Calculations on La5Si3 (space group I4/mcm) with rev-vdW-DF2 yield an energy of formation of -0.6 eV per atom.
With BLYP, we obtain for MAX-phase AlTi2N a bulk modulus of 141 GPa. In the lab, it shows a bulk modulus of 169 GPa (powder, synchrotron X-ray diffraction in a diamond anvil cell to about 50 GPa).
Calculations on AuSrSi3 (space group I4mm, no. 107) with HSEsol yield a lattice constant a of 4.373 Å and a lattice constant c of 9.895 Å. Experimentally, it has a = 4.409, c = 9.947 Å.
Calculations on calcite-type manganese carbonate with r2SCAN+D3 (remark: D3 may have made this false) yield an isotropic shear modulus of 48.2 GPa, an isotropic Young's modulus of 127 GPa, an isotropic Poisson's ratio of 0.314, an elastic constant C11 of 222 GPa, an elastic constant C12 of 95.2 GPa and an elastic constant C13 of 76.9 GPa. Experiment gives MnCO3 (R-3c) a C11 of 224 GPa (Brillouin scattering), a C12 of 93 GPa (Brillouin scattering) and a C13 of 76 GPa (Brillouin scattering).